DFT results

crystal	symmetry	case	functional	result	measured
Pb2CaI6	P3m1	-	PBEsol+D3	orientationally averaged effective hole mass (harmonic average) 0.555 m_0	-
Ni2Cu5	R-3m	-2.4% biaxial strain in the (0001) plane	MEAM (force field)	volume 11.1 Å^3/atom	-
Ba2ZrTiO6	Fm-3m	-	HSE06	calculated Eg (direct) 3.858 eV	-
TaP (tantalum phosphide)	I4_1md	-	LDA	unit cell dimension a 3.297 Å; unit cell dimension c 11.24 Å; mass density 11.52 g cm⁻³; average nearest-neighbour interatomic distance 2.501 Å	a = 3.32, c = 11.34 Å (body-centred tetragonal, non-centrosymmetric, single crystal, 300 K, x-ray diffraction), density 11.1 g/cm³ (given as specific gravity)
HfLa2N2O2	P-6m2	-	r²SCAN+rVV10	calculated Eg (direct) 1.767 eV	-
GeC3O8	C2	-	optB88-vdW	orientationally averaged effective hole mass (harmonic average) 2.069 m_0	-
TiTaO4	Cmmm	at 2.5 GPa	PBEsol	maximum distance from O to its first-shell neighbors 2.018 Å; volumetric change -1.071 %	-
PbEuSeTe	R3m	+1.5% (0001) biaxial strain	PBEsol	calculated VBM–CBM gap 0.00 eV	-